Computed values

Crystal  Space group  Case  Functional  Remark  Result  observed
N  P$\bar{1}$  +0.75% axial strain in the [010] direction  r2SCANh  -  calculated bandgap energy 8.41 eV  N2 (Pa-3): optical gap = 8.5 eV (film, 6 K, VUV absorption)
CsHgN$_{3}$O$_{6}$  R3  (0001) plane strained biaxially by -3%  TASK  -  calculated bandgap energy 1.68 eV  -
orthorhombic WP$_{2}$  -  -  PBEsol  -  average volume per atom 14.5 Å^3/atom  volume = 14.64 Å³/atom (diffraction)
Ga$_{2}$AsSb  Amm2  -  PBEsol+D3(BJ)  doubtful: it includes the strain energy of another functional's geometry  total-energy difference E − E(ordered I$\bar{4}$2d) 13.64 meV per atom  -
1T-TiSe2  P-3m1  at 4 GPa, started as P-3c1  r2SCAN+D3(BJ)  -  H − H(R$\bar{3}$m) -80.20 meV per atom  -
CuMn$_{2}$NbO$_{6}$  R3  -  HSE12  -  calculated bandgap energy 2.25 eV  -
Ca2Ir4InSi3  P-4m2  -  AM05  -  formation energy -0.72 eV per atom  -
Y$_{2}$MnCo$_{3}$  R$\bar{3}$m  -  PET-OMat-S (machine-learned potential)  -  bulk modulus B$_{0}$ 102 GPa  -
NdSH  P4/nmm  -  r2SCAN  -  total magnetic moment per atom 1.00 μ_B/atom  -
CBr2Se4  Pna21  -  r2SCAN+rVV10  -  average volume per atom 26.6 Å^3/atom  volume = 26.82 Å³/atom (diffraction)
LiCd$_{2}$GaTe$_{4}$  I$\bar{4}$  -  PBEsol  -  Debye temperature from elastic wave velocities 168.3 K  -
Mg12Ag2AlGa  Cmmm  +1% biaxial strain in the (001) plane, other dimensions held  PBEsol  -  average nearest-neighbor distance 2.957 Å; smallest first-neighbour distance of aluminum 2.909 Å; longest Al bond length in the first coordination shell 3.243 Å  -
CaAl2S4  I422  +0.8% uniaxial strain along [100]  HSE06  doubtful  harmonic average of the effective mass of holes over crystal directions 1.049 mₑ  -
wurtzite-kesterite Cu$_{2}$ZnSiS$_{4}$  -  (001) plane strained biaxially by -4.5%  r2SCAN  -  average electron effective mass 0.41 mₑ  -
Sb$_{3}$Ga$_{2}$N$_{5}$  I$\bar{4}$m2  -  HSE06  -  calculated bandgap energy 0.00 eV  -
WNiP  P$\bar{6}$2m  under uniaxial strain of -3.6% in the [0001] direction, other dimensions fixed  rSCAN  -  DOS within ~0.2 eV of E$_{F}$ 0.641 states/eV per atom  -